First-principles data

Calculations on the (0001) surface of Mo2Cr in P-3m1 (10.6 Å film) with r²SCAN yield a density of electronic states g(E) within roughly 0.2 eV on either side of the Fermi level of 0.663 states/eV per atom.
With r²SCAN, we obtain for the tetragonal Ti-Mn-Fe compound Ti₂MnFe (110) surface in P4/mmm, No. 123 (slab thickness = 6.2 Å) (remark: doubtful) a density of electronic states g(E) within roughly 0.2 eV on either side of the Fermi level of 0.877 states/eV per atom, a spin polarisation in the vicinity of the Fermi level of -37.50 % and a maximum local spin moment of 3.387 μB.
Calculations on orthorhombic Ti₃Al (trititanium aluminide) in Pmmn, No. 59 with r2SCAN+rVV10 yield a density of electronic states g(E) within roughly 0.2 eV on either side of the Fermi level of 0.819 states/eV per atom.
Calculations on the (11-20) surface of GdCd2 in P6/mmm (4.9 Å film) with r²SCAN yield a density of electronic states g(E) within roughly 0.2 eV on either side of the Fermi level of 0.984 states/eV per atom, a spin polarisation in the vicinity of the Fermi level of 26.43 % and a maximum local spin moment of 7.785 μB.
With r2SCAN+SOC, we obtain for Mg6PtAg2 in P-3m1 a density of electronic states g(E) within roughly 0.2 eV on either side of the Fermi level of 0.278 states/eV per atom.
Calculations on the tetragonal Ti-Cr-Zn compound Ti₂CrZn (110) surface in P4/mmm, No. 123 (slab thickness = 6.5 Å) with r²SCAN yield a density of electronic states g(E) within roughly 0.2 eV on either side of the Fermi level of 1.387 states/eV per atom.
Calculations on the cubic Hf-Ir-Zn compound HfIr₂Zn (110) surface in Fm3̄m, No. 225 (slab thickness = 6.6 Å) with vdW-DF3-opt2 (remark: doubtful) yield a density of electronic states g(E) within roughly 0.2 eV on either side of the Fermi level of 0.545 states/eV per atom.
Calculations on the cubic Eu-Hg compound EuHg (110) surface in Pm3̄m, No. 221 (slab thickness = 13.4 Å) with GGA-PBEsol (remark: doubtful) yield a density of electronic states g(E) within roughly 0.2 eV on either side of the Fermi level of 1.495 states/eV per atom.
With GGA-PBEsol, we obtain for the (010) facet of monoclinic barium indium bismuth phosphide (Ba₂In₂Bi₂P) in C2/m, No. 12 (slab thickness = 4.3 Å) a density of electronic states g(E) within roughly 0.2 eV on either side of the Fermi level of 0.518 states/eV per atom.
With HSE03, we obtain for the (110) surface of Pd3Ni7 in C2/m (10.4 Å film) a density of electronic states g(E) within roughly 0.2 eV on either side of the Fermi level of 0.322 states/eV per atom, a spin polarisation in the vicinity of the Fermi level of -28.92 % and a maximum local spin moment of 1.236 μB.
Calculations on a (101) film of Mg2Pt4Pd2B (about 9 Å thick ({111} on the underlying cubic axes), with Ag for the outermost Mg) with GGA-PBEsol (remark: doubtful) yield a density of electronic states g(E) within roughly 0.2 eV on either side of the Fermi level of 0.643 states/eV per atom.
Calculations on a film, in (110) orientation, of hafnium titanium selenide (HfTi₂Se) (around 10 Å in thickness, indices relative to the ordered structure's axes, outermost Ti exchanged for V) with r²SCAN yield a density of electronic states g(E) within roughly 0.2 eV on either side of the Fermi level of 0.706 states/eV per atom, a spin polarisation in the vicinity of the Fermi level of 4.88 % and a maximum local spin moment of 2.422 μB.
With HSE, we obtain for the tetragonal Mn-Ni compound MnNi₂ (001) surface in I4₁/amd, No. 141 (slab thickness = 21.5 Å) a density of electronic states g(E) within roughly 0.2 eV on either side of the Fermi level of 0.251 states/eV per atom, a spin polarisation in the vicinity of the Fermi level of -20.61 % and a maximum local spin moment of 4.130 μB.
Calculations on the tetragonal Sc-Nb-Co compound ScNbCo₂ (110) surface in P4/mmm, No. 123 (slab thickness = 8.6 Å) with MGGAC yield a density of electronic states g(E) within roughly 0.2 eV on either side of the Fermi level of 0.610 states/eV per atom, a spin polarisation in the vicinity of the Fermi level of 20.32 % and a maximum local spin moment of 1.405 μB.
With HSE03+SOC, we obtain for an atomically thin sheet of trigonal SiTe (silicon monotelluride) in P3̄m1, No. 164 (4L) a density of electronic states g(E) within roughly 0.2 eV on either side of the Fermi level of 0.066 states/eV per atom.
As measured, PuSb (Fm-3m) has an ordered moment of 0.75 μB (single crystal, for Pu, neutron diffraction). Calculations on NaCl-type plutonium monoantimonide with HSE yield a density of electronic states g(E) within roughly 0.2 eV on either side of the Fermi level of 1.361 states/eV per atom, a spin polarisation in the vicinity of the Fermi level of 88.51 % and a maximum local spin moment of 4.996 μB.
With r2SCAN+rVV10, we obtain for Hf2Ni4ZnAl in P-3m1 a density of electronic states g(E) within roughly 0.2 eV on either side of the Fermi level of 0.623 states/eV per atom.
With GGA-PBEsol, we obtain for the (001) surface of HfFeGe in P4/nmm (12.4 Å film) a density of electronic states g(E) within roughly 0.2 eV on either side of the Fermi level of 0.422 states/eV per atom.
Calculations on the (001) surface of Ti3Cr2N5 in Immm (7.3 Å film) with MS-PBEl yield a density of electronic states g(E) within roughly 0.2 eV on either side of the Fermi level of 0.425 states/eV per atom, a spin polarisation in the vicinity of the Fermi level of 7.33 % and a maximum local spin moment of 2.516 μB.
With r2SCAN+D3(BJ)+SOC, we obtain for the (100) surface of AgSn4Se5 in I4/m (9.2 Å film) a density of electronic states g(E) within roughly 0.2 eV on either side of the Fermi level of 0.301 states/eV per atom.
With r2SCAN+SOC, we obtain for the tetragonal Sr-Mg-Hf-Pt compound SrMgHfPt₂ (100) surface in I4̄m2, No. 119 (slab thickness = 8.7 Å) a density of electronic states g(E) within roughly 0.2 eV on either side of the Fermi level of 0.686 states/eV per atom.
Calculations on orthorhombic Ti-Rh compound TiRh₂ in Cmmm, No. 65 with rev-vdW-DF2 yield a density of electronic states g(E) within roughly 0.2 eV on either side of the Fermi level of 0.699 states/eV per atom.
Calculations on the monoclinic Ag-In compound Ag₇In₃ (110) surface in C2/m, No. 12 (slab thickness = 8.1 Å) with WC (remark: doubtful) yield a density of electronic states g(E) within roughly 0.2 eV on either side of the Fermi level of 0.298 states/eV per atom.
With GGA-PBEsol, we obtain for the tetragonal Au-Hf compound AuHf (001) surface in P4/nmm, No. 129 (slab thickness = 12.5 Å) a density of electronic states g(E) within roughly 0.2 eV on either side of the Fermi level of 0.689 states/eV per atom.